SC16 GaAs in Pa-3
functional: DFT-r2SCAN
remark: without LO-TO splitting
ω_max(Γ): 253 1/cm
observed: GaAs (F-43m): highest zone-centre phonon 267.5 cm⁻¹ (zone-centre TO phonon)

thortveitite-type cobalt pyrophosphate
functional: PET-OMat-S (machine-learned potential)
remark: without LO-TO splitting
ω_max(Γ): 1083 1/cm

Sc2InYN4 in C2/m
functional: DFT-PBEsol
remark: without LO-TO splitting
ω_max(Γ): 595 1/cm

ZnPbF6 in R-3, rhombohedral
functional: DFT-PBEsol
remark: without LO-TO splitting
ω_max(Γ): 522 1/cm

Ge3S2Se4 in P3m1, trigonal
functional: r2SCAN+D3(BJ)
remark: without LO-TO splitting
ω_max(Γ): 368 1/cm

Ga5As4Sb in I-4m2
functional: DFT-r2SCAN
remark: without LO-TO splitting
ω_max(Γ): 273 1/cm

ZrSiC2 in P3m1, trigonal, at 7.5 GPa
functional: DFT-PBEsol
remark: without LO-TO splitting
ω_max(Γ): 802 1/cm

NbSn3S8 in P-3m1, trigonal
functional: rVV10
remark: without LO-TO splitting
ω_max(Γ): 322 1/cm